{"formula": "NbTaScLuO₈", "sg": "#3", "xc": "DFT-PBEsol", "unit-cell parameter a [Å]": 4.912, "unit-cell parameter b [Å]": 5.673, "lattice constant c [Å]": 5.146, "theoretical density [g/cm^3]": 7.207, "⟨dNN⟩ [Å]": 1.958, "∠(a, c) of the conventional cell [deg]": 92.54}
{"formula": "ordered In₀.₃₇₅Ga₀.₅Al₀.₁₂₅As", "sg": "#6", "xc": "DFT-PBE", "unit-cell parameter a [Å]": 5.893, "unit-cell parameter b [Å]": 4.177, "lattice constant c [Å]": 16.80, "theoretical density [g/cm^3]": 5.017, "⟨dNN⟩ [Å]": 2.528, "∠(a, c) of the conventional cell [deg]": 90.01}
{"formula": "Sn2S3Se", "sg": "P3m1", "case": "-3.6% biaxial strain in the (0001) plane", "xc": "PBE+D3(BJ)", "unit-cell parameter a [Å]": 3.574, "lattice constant c [Å]": 12.09, "theoretical density [g/cm^3]": 5.121, "⟨dNN⟩ [Å]": 2.576, "shortest bond length from S to its first coordination sphere [Å]": 2.556, "longest S bond length in the first coordination shell [Å]": 2.562}
{"formula": "NiCoMn₂", "sg": "#47", "case": "under biaxial strain of -0.5% in the (001) plane", "xc": "DFT-PBEsol", "unit-cell parameter a [Å]": 2.440, "unit-cell parameter b [Å]": 3.494, "lattice constant c [Å]": 4.923, "theoretical density [g/cm^3]": 8.998, "⟨dNN⟩ [Å]": 2.431, "shortest bond length from Ni to its first coordination sphere [Å]": 2.440}
{"formula": "ZnNi2O4", "sg": "Fd-3m", "xc": "DFT-PBEsol", "unit-cell parameter a [Å]": 8.159, "theoretical density [g/cm^3]": 6.036, "⟨dNN⟩ [Å]": 1.939, "shortest bond length from Zn to its first coordination sphere [Å]": 1.958, "longest Zn bond length in the first coordination shell [Å]": 1.958}
{"formula": "ordered Ga₀.₅Al₀.₅N", "sg": "#156", "xc": "DFT-PBEsol", "unit-cell parameter a [Å]": 3.148, "lattice constant c [Å]": 5.100, "theoretical density [g/cm^3]": 4.731, "⟨dNN⟩ [Å]": 1.910, "shortest bond length from Ga to its first coordination sphere [Å]": 1.935, "longest Ga bond length in the first coordination shell [Å]": 1.962}
{"formula": "SiGe3", "sg": "P-4m2", "case": "-2% biaxial strain in the (001) plane", "xc": "DFT-PBEsol", "unit-cell parameter a [Å]": 3.887, "lattice constant c [Å]": 5.680, "theoretical density [g/cm^3]": 4.759, "⟨dNN⟩ [Å]": 2.398, "shortest bond length from Ge to its first coordination sphere [Å]": 2.388, "longest Ge bond length in the first coordination shell [Å]": 2.426}
{"formula": "Ag₈LuKSb₄", "sg": "#12", "case": "under 4.5 GPa pressure", "xc": "DFT-PBE", "unit-cell parameter a [Å]": 16.18, "unit-cell parameter b [Å]": 4.543, "lattice constant c [Å]": 8.375, "theoretical density [g/cm^3]": 8.740, "⟨dNN⟩ [Å]": 2.849, "shortest bond length from K to its first coordination sphere [Å]": 3.209}
{"formula": "Rh₂CeP₂", "sg": "#129", "xc": "DFT-PBEsol", "unit-cell parameter a [Å]": 4.109, "lattice constant c [Å]": 9.414, "theoretical density [g/cm^3]": 8.524, "⟨dNN⟩ [Å]": 2.495}
{"formula": "TaNbO5", "sg": "Pmm2", "xc": "DFT-PBE", "unit-cell parameter a [Å]": 3.856, "unit-cell parameter b [Å]": 13.06, "lattice constant c [Å]": 3.951, "theoretical density [g/cm^3]": 5.903, "⟨dNN⟩ [Å]": 1.888, "shortest bond length from Ta to its first coordination sphere [Å]": 1.857}
{"formula": "Si₂CGe", "sg": "#8", "case": "under biaxial strain of -2.4% in the (010) plane", "xc": "DFT-PBEsol", "unit-cell parameter a [Å]": 18.09, "unit-cell parameter b [Å]": 3.478, "lattice constant c [Å]": 5.851, "theoretical density [g/cm^3]": 4.022, "⟨dNN⟩ [Å]": 2.027, "shortest bond length from C to its first coordination sphere [Å]": 1.867}
{"formula": "ordered Hf₀.₅Zr₀.₅SnS₄", "sg": "#6", "case": "under biaxial strain of -1% in the (001) plane", "xc": "PBE+D3(BJ)", "unit-cell parameter a [Å]": 8.467, "unit-cell parameter b [Å]": 3.604, "lattice constant c [Å]": 8.719, "theoretical density [g/cm^3]": 4.786, "⟨dNN⟩ [Å]": 2.537, "shortest bond length from S to its first coordination sphere [Å]": 2.508}
{"formula": "MnCrZn₂F₁₀", "sg": "#14", "xc": "PBE+U", "unit-cell parameter a [Å]": 7.773, "unit-cell parameter b [Å]": 6.146, "lattice constant c [Å]": 8.572, "∠(a, c) of the conventional cell [deg]": 116.3}
{"formula": "ordered Zn₀.₅Cd₀.₅S₀.₅Se₀.₅", "sg": "#6", "case": "uniaxial strain ∥ [010]: -2%", "xc": "DFT-r2SCAN", "unit-cell parameter a [Å]": 7.163, "unit-cell parameter b [Å]": 3.972, "lattice constant c [Å]": 7.169, "theoretical density [g/cm^3]": 5.042, "⟨dNN⟩ [Å]": 2.425, "shortest bond length from Cd to its first coordination sphere [Å]": 2.531}
{"formula": "ordered Mg₀.₂₅Cd₀.₂₅Zn₀.₅O", "sg": "#6", "xc": "DFT-PBE", "unit-cell parameter a [Å]": 5.402, "unit-cell parameter b [Å]": 3.360, "lattice constant c [Å]": 5.903, "theoretical density [g/cm^3]": 5.136, "⟨dNN⟩ [Å]": 2.012, "∠(a, c) of the conventional cell [deg]": 90.40}
{"formula": "Zr₂CoNaF₁₁", "sg": "#12", "case": "uniaxial strain ∥ [010]: +2%", "xc": "DFT-PBEsol", "unit-cell parameter a [Å]": 9.071, "unit-cell parameter b [Å]": 6.847, "lattice constant c [Å]": 7.719, "theoretical density [g/cm^3]": 3.653, "⟨dNN⟩ [Å]": 2.036, "shortest bond length from F to its first coordination sphere [Å]": 1.944, "observed": "Zr2CoNaF11 (C2/m): a = 9.037, b = 6.7, c = 7.725 Å (diffraction, on the paper's own axes)"}